Simulation summary

At the MACE-MPA-0 (machine-learned potential) level, V2IrCo (space group R-3m) (remark: not the ground state) shows a mean atomic volume of 13.2 Å3/atom.
At the HSE level, Zr2PtNi3In2 (space group P-4m2) shows a mean atomic volume of 16.1 Å3/atom.
At the GGA-PBEsol level, NbMo3Co3 (space group P-6m2) (-1.5% uniaxial strain along [11-20]) shows a mean atomic volume of 13.1 Å3/atom.
According to LDA, ordered Hf0.5Zr0.5 (space group P-6m2) has a mean atomic volume of 21.3 Å3/atom.
At the r2SCAN+D3(BJ) level, C6H16Al2Cl4N2 (space group P-1) shows a mean atomic volume of 11.2 Å3/atom.
At the vdW-DF3-opt1 level, SrSb4O6Br2 (space group I4/mmm) (-1.5% biaxial strain in the (001) plane) shows a mean atomic volume of 17.5 Å3/atom.
At the GGA-PBEsol level, YAl2Ga6 (space group P6/mmm) shows a mean atomic volume of 18.2 Å3/atom.
At the MACE-MPA-0+D3(BJ) (machine-learned potential) level, LaSnTe3 (space group P-31m) shows a mean atomic volume of 35.8 Å3/atom.
At the r²SCAN level, Cd4SeSPo2 (space group C2) shows a mean atomic volume of 32.2 Å3/atom.
At the HSE level, YGaO3 (space group Pm-3m) shows a mean atomic volume of 10.9 Å3/atom.
At the MS-PBEl level, Ba2IrN6 (space group Fm-3m) shows a mean atomic volume of 15.4 Å3/atom.
At the r²SCAN level, cubic perovskite TlNiF3 (-1% biaxial strain in the (110) plane) shows a mean atomic volume of 13.4 Å3/atom.
According to r²SCAN, CrCoF6 (space group R-3) has a mean atomic volume of 11.6 Å3/atom.
At the r²SCAN level, HfV4C5 (space group R-3m) shows a mean atomic volume of 9.6 Å3/atom.
At the r2SCAN+D3(BJ) level, SeO2 (space group Pmc21) (-1% biaxial strain in the (010) plane) shows a mean atomic volume of 13.8 Å3/atom. When unstrained SeO2 (P42/mbc) is measured, the volume is 14.58 Å³/atom (139 K, diffraction).
According to r²SCAN, K2Ge2Se5 (space group P21/c) has a mean atomic volume of 32.6 Å3/atom. In the lab, K2Ge2Se5 (P21/c) shows a volume of 31.09 Å³/atom (100 K, diffraction).